With PBEsol, we obtain for a neutral vacancy on the As sublattice in chalcopyrite magnesium silicon arsenide (32-atom simulation cell) a theoretical max. energy gap near E_F of 0.394 eV and a theoretical ε(lowest unoccupied) − ε(highest occupied) of 0.000 eV. Measurements on undoped MgSiAs2 (I-42d) find a band gap of 1.83 eV.
With LDA, we obtain for a neutral Te-on-Se antisite defect in ordered ZnSe0.5Te0.5 in R3m, No. 160 (28-atom simulation cell) a theoretical max. energy gap near E_F of 0.558 eV and a theoretical ε(lowest unoccupied) − ε(highest occupied) of 0.558 eV. In the lab, undoped ZnSe0.5Te0.5 (alloy, F-43m) shows a band gap of 2.12 eV.
With PBEsol, we obtain for Ca4P2O in I4/mmm, No. 139 a theoretical max. energy gap near E_F of 1.229 eV and a theoretical ε(lowest unoccupied) − ε(highest occupied) of 1.229 eV.
With AM05, we obtain for a neutral vacancy on the N sublattice (site 7 of 8) in In4GaSc3N8 in P3m1, No. 156 (48-atom simulation cell) a theoretical max. energy gap near E_F of 0.474 eV and a theoretical ε(lowest unoccupied) − ε(highest occupied) of 0.000 eV.
With r2SCAN0, we obtain for a neutral Mo-on-W antisite in WMoSe4 in Pmma (24-atom cell) a theoretical max. energy gap near E_F of 2.082 eV and a theoretical ε(lowest unoccupied) − ε(highest occupied) of 2.082 eV. Measurements on Mo0.5W0.5Se2 (monolayer, P63/mmc) find an optical gap of 1.57 eV (monolayer, 300 K, photoluminescence).
Calculations on Ta2NbVO10 in Pm, No. 6 with PBE yield a theoretical max. energy gap near E_F of 1.412 eV and a theoretical ε(lowest unoccupied) − ε(highest occupied) of 1.412 eV.
Calculations on N-site O in willemite-II silicon nitride (substitution level 1/16) with PBE yield a theoretical max. energy gap near E_F of 3.586 eV and a theoretical ε(lowest unoccupied) − ε(highest occupied) of 0.000 eV. When undoped Si3N4 (amorphous) is measured, the band gap is 5.0 eV (stoichiometric).
Calculations on Zn-site Ga in ordered Mg0.5Zn0.5F2 in Cmmm, No. 65 (in-plane biaxial strain of -2%, (001)-oriented ({001} in the tetragonal setting), 1 of 4 sites doped) with PBE yield a theoretical max. energy gap near E_F of 3.741 eV and a theoretical ε(lowest unoccupied) − ε(highest occupied) of 0.000 eV.
Calculations on N-site C (site 1 of 2) in boron nitride in P-6m2, No. 187 (x_C = 12.5%) with HSE06 yield a theoretical max. energy gap near E_F of 2.745 eV, a theoretical ε(lowest unoccupied) − ε(highest occupied) of 1.491 eV, a total magnetic moment per cell of 1 μB and a largest local spin magnetic moment μ_spin of 0.309 μB. When undoped BN (P-6m2) is measured, the optical gap is 6.04 eV (deep-UV cryogenic micro-photoluminescence of the exciton).
Calculations on 8H-zinc sulfide with HSE06 yield a theoretical max. energy gap near E_F of 3.489 eV and a theoretical ε(lowest unoccupied) − ε(highest occupied) of 3.489 eV. Experiment gives it a band gap of 3.83 eV (8H).
With HSE06@PBE, we obtain for Ge-site Si in Li2PbGeS4 in I-42m, No. 121 (substitution level 1/4) a theoretical max. energy gap near E_F of 3.021 eV and a theoretical ε(lowest unoccupied) − ε(highest occupied) of 3.021 eV. Experimentally, undoped Li2PbGeS4 (I-42m) has a band gap of 2.41 eV.
With B3LYP, we obtain for YScInN3 in P3m1 a theoretical max. energy gap near E_F of 2.675 eV and a theoretical ε(lowest unoccupied) − ε(highest occupied) of 2.675 eV.
Calculations on O-site N (6-fold site) in BST50 in I4mm, No. 107 (substitution level 1/18) with PBEsol yield a theoretical max. energy gap near E_F of 1.010 eV and a theoretical ε(lowest unoccupied) − ε(highest occupied) of 0.000 eV. In the lab, Ba0.5Sr0.5TiO3 (alloy, Pm-3m) shows an optical gap of 3.05 eV (film, spin-coated at 5500 rpm on Si(100), annealed 850 C, reflectance Tauc plot).
Calculations on N substituting for O (site 4 of 4) in ZnSiO3 in Imm2 (8.33% N) with LDA yield a theoretical max. energy gap near E_F of 1.837 eV and a theoretical ε(lowest unoccupied) − ε(highest occupied) of 0.266 eV.
Calculations on a neutral Ge-on-S antisite defect (next to 1 Ge and 2 Sn) in SnGe3S2Se2 in Pm, No. 6 (32-atom simulation cell) with PBE0@PBE (remark: doubtful) yield a theoretical max. energy gap near E_F of 1.012 eV.
With LDA, we obtain for Ga-site Si in IGZO in R3m, No. 160 (substitution level 1/4) a theoretical max. energy gap near E_F of 1.369 eV and a theoretical ε(lowest unoccupied) − ε(highest occupied) of 0.000 eV. When undoped InGaZnO4 (R-3m) is measured, the band gap is 3.5 eV (single crystal).
Calculations on NaLiTaNbO6 in R3 with PBE yield a theoretical max. energy gap near E_F of 3.297 eV and a theoretical ε(lowest unoccupied) − ε(highest occupied) of 3.297 eV.
With PBE, we obtain for Zn-site Mg (next to 4 S) in CdZn3S3Se in P3m1, No. 156 (1 in every 12, with +3% equibiaxial strain parallel to (0001) in the ordered crystal's frame) a theoretical max. energy gap near E_F of 1.525 eV and a theoretical ε(lowest unoccupied) − ε(highest occupied) of 1.525 eV.
Calculations on a neutral vacancy on the S sublattice (site 4 of 6) in Mg3CdHg5Zn3S12 in P31m, No. 157 (24-atom simulation cell) with HSE06@PBE yield a theoretical max. energy gap near E_F of 2.084 eV and a theoretical ε(lowest unoccupied) − ε(highest occupied) of 2.084 eV.
Calculations on a neutral vacancy on the Al sublattice in CuAlTi2O6 in R3, No. 146 (40-atom simulation cell) with PBEsol yield a theoretical max. energy gap near E_F of 1.532 eV and a theoretical ε(lowest unoccupied) − ε(highest occupied) of 0.000 eV.
Calculations on a neutral W-on-Mo antisite defect in WMoSeTe3 in P3m1, No. 156 (24-atom simulation cell) with rev-vdW-DF2 yield a theoretical max. energy gap near E_F of 0.657 eV and a theoretical ε(lowest unoccupied) − ε(highest occupied) of 0.657 eV.
With HSE06@PBE, we obtain for a neutral Sb-on-P antisite defect in AlInGaPSb2 in P2_1, No. 4 (24-atom simulation cell) a theoretical max. energy gap near E_F of 0.846 eV and a theoretical ε(lowest unoccupied) − ε(highest occupied) of 0.846 eV.
Calculations on a neutral vacancy on the Sr sublattice in SrSe2 in I4/mcm, No. 140 (24-atom simulation cell) with LDA yield a theoretical max. energy gap near E_F of 0.479 eV and a theoretical ε(lowest unoccupied) − ε(highest occupied) of 0.000 eV.
With r2SCAN, we obtain for 2H-tungsten disulfide in P6_3/mmc, No. 194 a theoretical max. energy gap near E_F of 1.105 eV and a theoretical ε(lowest unoccupied) − ε(highest occupied) of 1.105 eV. Experimentally, it has a band gap of 1.4 eV (bulk, indirect).